DFT (PBEsol) gives a neutral P vacancy (next to 4 Al) in InGaAl4P6 (space group C222) (24-atom cell, from the pure elements) a ΔE$_{f}$ of 4.00 eV. DFT (PBEsol) predicts that a (10-10) film of Ta2NbP3 (about 10 Å thick ({11-20} on the underlying hexagonal axes), with Mo for the outermost Ta) has a D(E) averaged from about 0.2 eV below to about 0.2 eV above E$_{F}$ of 0.590 states/eV per atom. DFT (PBE) predicts that a germanium substitutional on niobium in VNbSe$_{4}$ (space group P$\bar{6}$m2) (1/4 substitution) (remark: doubtful: it includes the strain energy of another functional's geometry) has a ΔE$_{sub}$ of 3.67 eV. hybrid DFT (HSE06) gives La$_{2}$YScO$_{6}$ (space group R3) (remark: doubtful: it includes the strain energy of another functional's geometry) a ΔH$_{mix}$ relative to Y$_{3}$ScO$_{6}$ (R3) and La$_{3}$ScO$_{6}$ (R3) of -43.92 meV per atom. vdW-DF-C09 predicts that gamma''-NbNi$_{3}$ (100) (space group I4/mmm) (film 5.4 angstroms in thickness) has a D(E) averaged from about 0.2 eV below to about 0.2 eV above E$_{F}$ of 1.142 states/eV per atom. DFT (r2SCAN) predicts that MoB (space group C2/c) has a D(E) averaged from about 0.4 eV below to about 0.4 eV above E$_{F}$ of 0.411 states/eV per atom. PBE+D3(BJ) predicts that Li$_{2}$H$_{2}$SO$_{5}$ (space group P2$_{1}$) has an enthalpy of formation of -1.73 eV per atom. As measured, it has a formation enthalpy of -414.8 kcal/mol (298 K). PBE+D3(BJ) predicts that a two-dimensional crystal of rhombohedral ZnIn$_{2}$S$_{4}$ (space group R3m) (1L) (remark: doubtful) has an electron work function of 4.08 eV. revPBE gives ordered Ga$_{0.8}$Al$_{0.2}$P (100) (space group Imm2) (film 3.9 angstroms in thickness) an IP of 5.65 eV. PBE+D3(BJ) predicts that tetragonal AgI (space group P4/nmm) has a volume per atom of 30.2 A^3/atom. In the lab, AgI (P6mm) shows a volume of 34.45 Å³/atom (diffraction). DFT (r2SCAN) gives an aluminum substitutional on silicon (next to 4 Si) in ordered Sn$_{0.25}$Ge$_{0.125}$Si$_{0.625}$ (space group R3m) (1/20 substitution) a ΔE$_{sub}$ of 0.27 eV. DFT (r2SCAN) gives a gallium substitutional on indium in Zr$_{2}$InC MAX phase (1/8 substitution) an a of 3.358 angstrom, a unit-cell parameter c of 14.95 angstrom, a mean distance between the dopant and its 12 nearest neighbours of 3.242 angstrom and a relative change in volume per atom of -0.871 %. DFT (PBEsol) predicts that CoNiCu (11$\bar{2}$0) (space group P3m1) (film 6.2 angstroms in thickness) has an average nearest-neighbor distance ⟨d$_{NN}$⟩ of 2.367 angstrom, a film thickness measured between the outermost atomic centers of 4.922 angstrom and a separation of the closest pair of atoms of 2.296 angstrom. rSCAN predicts that vacancy-ordered double perovskite Cs$_{2}$SnBr$_{6}$ has a volume per atom of 36.6 A^3/atom. PBE+D4 gives anti-K2NiF4-type Ca$_{4}$P$_{2}$O (100) (film 4.5 angstroms in thickness) a calculated smallest valence-to-conduction band gap at the same k-point of 1.221 eV. hybrid DFT (HSE06) predicts that a sheet of CuI (space group P3m1) (3 layers) has an electron affinity of 2.59 eV. Experiment gives CuI (F-43m) an electron affinity of 3 eV. DFT (r2SCAN) gives a neutral vacancy on the zinc sublattice (site 1 of 3) in Mg$_{3}$Zn$_{3}$Se$_{5}$O (space group R3) (24-atom supercell, referenced to the pure elements) (remark: doubtful: it includes the strain energy of another functional's geometry) a ΔE$_{f}$ of 3.75 eV. rev-vdW-DF2 gives a two-dimensional crystal of SrBiS$_{2}$F (space group P4/nmm) (1L) a cleaving energy of 0.57 J/m². PET-OMat-S (machine-learned potential) gives K2PdCl4 (space group P4/mmm) an enthalpy of formation of -1.55 eV per atom. As measured, it has a formation enthalpy of -259 kcal/mol. DFT (PBE) predicts that the (0001) surface of hcp Li (space group P63/mmc) (10.2 Å film) has a specific surface energy of 0.52 J/m². RPBE gives an indium substitutional on silicon (3-fold site) in Si$_{2}$CGe (space group Pmn2$_{1}$) (In doping level: 6.25%) a D(E) averaged from about 0.4 eV below to about 0.4 eV above E$_{F}$ of 0.085 states/eV per atom. DFT (PBEsol) predicts that Co$_{2}$SbAsSe$_{2}$ (001) (space group P2$_{1}$) (film 5.8 angstroms in thickness) has an average nearest-neighbor distance ⟨d$_{NN}$⟩ of 2.300 angstrom, a film thickness measured between the outermost atomic centers of 4.119 angstrom and a separation of the closest pair of atoms of 2.235 angstrom. DFT (PBEsol) gives BaPtP (space group P2$_{1}$3) an a of 6.502 angstrom. As measured, it has a = 6.533 Å (cubic LaIrSi-type, 300 K, powder X-ray diffraction). DFT (PBEsol) gives ScIrSi$_{3}$ (100) (space group I4mm) (film 4.1 angstroms in thickness) an average nearest-neighbor distance ⟨d$_{NN}$⟩ of 2.448 angstrom, a film thickness measured between the outermost atomic centers of 2.333 angstrom and a separation of the closest pair of atoms of 2.353 angstrom.